zinc hexafluorozirconate (ZnZrF6) (#148), -1.6% uniaxial strain along [0001] by ωB97X => computed energy gap 13.57 eV
W3Mo (Cmmm), on the lattice of W3Cr by HSE06 => computed energy gap 0.00 eV
Sc2Co3Ir (#166) by revTPSS => computed energy gap 0.00 eV
MnSc2O (#160) by r²SCAN+SOC => computed energy gap 0.00 eV
MoRu2Ni (#123) by HSE12s => computed energy gap 0.00 eV
LuIr4Au (F-43m), on the lattice of LuNi4Au by HSE06 => computed energy gap 0.00 eV
Pb2SnCl6 (#166), on the lattice of Pb2SnBr6 by LDA (remark: doubtful: a control may not isolate what it is meant to, or may not be quite as described) => computed energy gap 1.96 eV
BaTaNbO6 (#8), -0.75% uniaxial strain along [001] by RS-DDH => computed energy gap 6.01 eV
ordered Sr0.25Ba0.75S (#65) by M06 => computed energy gap 3.90 eV
MnAl2S2Se2 (#1) by evGW0@r²SCAN => computed energy gap 4.16 eV
KZrTe2 (#160) by HSE06 => computed energy gap 0.00 eV
Al2Se2Te (#109), at 2 GPa by LDA => computed energy gap 2.28 eV
AgZn2 (#164) by r2SCAN => computed energy gap 0.00 eV
InTiZnGa (#47) by vdW-DF-cx => computed energy gap 0.00 eV
Ca2SeTe (R3m) by HSE06 => computed energy gap 3.37 eV
Li5AgCu4 (#65), -0.75% uniaxial strain along [100] by PBEsol => computed energy gap 0.00 eV
ScPt2In (Cmcm) by HISS => computed energy gap 0.00 eV
CuCd2AlS4 (#82) by r2SCAN => computed energy gap 1.33 eV
Hg7S2Se3Te2 (R3m), on the lattice of Cd7S2Se3Te2 by AM05 => computed energy gap 0.00 eV
K2NaLiZn2S4 (#21) by TASK => computed energy gap 3.81 eV
TaWN (#157), on the lattice of TaNbN by HSE06 => computed energy gap 0.00 eV
1T-titanium ditelluride, +1.5% uniaxial strain along [1-100], other dimensions held by SCAN+rVV10 => computed energy gap 0.00 eV [experimental value: unstrained TiTe2 (P-3m1): band gap 0 eV (metallic, no gap)]
zinc blende boron phosphide (#216), +1% uniaxial strain along [110] by HSE06 => computed energy gap 1.86 eV [experimental value: unstrained BP (F-43m): band gap 2.1 eV]
Zr3PdPt2Zn3In3 (Imm2) by r²SCAN+SOC => computed energy gap 0.00 eV